ZnO [Pm-3m] by SevenNet-0 (machine-learned potential) => atomic volume 9.7 A^3/atom; vs lab value: ZnO (P63mc): volume 11.90 Å³/atom (293 K, diffraction)
ZrNb2Pt [Ama2], at 6 GPa by GGA-PBEsol => atomic volume 17.2 A^3/atom
ScV2 [P6/mmm], (0001) biaxial strain, ε = +3% by HSE => atomic volume 16.9 A^3/atom
Na3Ga [P4/mmm] by r²SCAN => atomic volume 29.4 A^3/atom
WMoAs2Br2 [P3m1] by r2SCAN+D3(BJ) => atomic volume 20.4 A^3/atom
PtAsS [P213] by WC => atomic volume 17.6 A^3/atom
TiTaNiSi5 [P4/mmm] by HSE12 => atomic volume 13.5 A^3/atom
fergusonite lutetium niobate [C2/c], (001) biaxial strain, ε = +4.5% by GGA-PBEsol => atomic volume 11.9 A^3/atom